Ba3MnNb2O9 (P-3m1): calculated and measured properties

### Lattice constant c
| source | value | notes |
|---|---|---|
| r2SCAN | 7.16 Å | calculated |
| PBE+U | 7.247 Å | calculated |
| lab | 7.133 Å | 1.5 K, neutron powder diffraction |

### Density
| source | value | notes |
|---|---|---|
| r2SCAN | 6.29 g/cm³ | calculated |
| r2SCAN+U | 6.27 g/cm³ | calculated |
| PBE | 6.18 g/cm³ | calculated |
| lab | 6.337 g/cm³ | perovskite, theoretical density from lattice constants |

### Static dielectric constant
| source | value | notes |
|---|---|---|
| r2SCAN+U and HSE06 | 58 | calculated |
| lab | 39 | perovskite, ceramic, at 9.3 GHz |
| lab | 33.14 | polycrystal, 5 K, capacitance bridge |

### Net moment
| source | value | notes |
|---|---|---|
| r2SCAN+U | 0 μB/atom | calculated |
| r2SCAN | 0 μB/atom | calculated |
| PBE+U | 0.333 μB/atom | calculated |
| PBE | 0 μB/atom | calculated |
| lab | 0.3267 μB | saturation moment per atom, polycrystal, in a saturating field, 1.5 K, dc magnetization up to 35 T |

### Lattice constant a
| source | value | notes |
|---|---|---|
| r2SCAN | 5.824 Å | calculated |
| PBE+U | 5.894 Å | calculated |
| lab | 5.804 Å | 1.5 K, neutron powder diffraction |
| lab | 5.812 Å | diffraction |

### Volume
| source | value | notes |
|---|---|---|
| r2SCAN+U | 14.07 Å³/atom | calculated |
| PBE+U | 14.54 Å³/atom | calculated |
| PBE | 14.27 Å³/atom | calculated |
| r2SCAN | 14.02 Å³/atom | calculated |
| lab | 13.93 Å³/atom | diffraction |